First-principles data

crystal	symmetry	case	theory	remark	result	lab value
titanium selenide (TiSe)	P6<sub>3</sub>/mmc, no. 194	+1.2% biaxial strain parallel to (0001)	SevenNet-l3i5 (machine-learned potential)	-	volume per atom 17.5 A^3/atom	unstrained TiSe (P63/mmc): volume 17.06 Å³/atom (diffraction)
LaAl2BiO6	R32	-	DFT (r2SCAN)	-	calculated E<sub>gap</sub> 3.22 eV	-
aluminum gallium zinc oxide (AlGaZnO<sub>4</sub>)	R3m, no. 160	uniaxial [11-20] strain of +3%	DFT-PBE	-	lattice constant a 3.137 angstrom; c 25.94 angstrom; ρ 4.978 g/cm³; ⟨d<sub>NN</sub>⟩ 1.938 angstrom; minimum first-shell coordination distance d<sub>min</sub> of Al 1.979 angstrom; maximum distance from Al to its first-shell neighbors 2.096 angstrom	-
PbZnSe2	P-6m2	-	DFT (r2SCAN)	doubtful	electron band mass 0.19 m0	-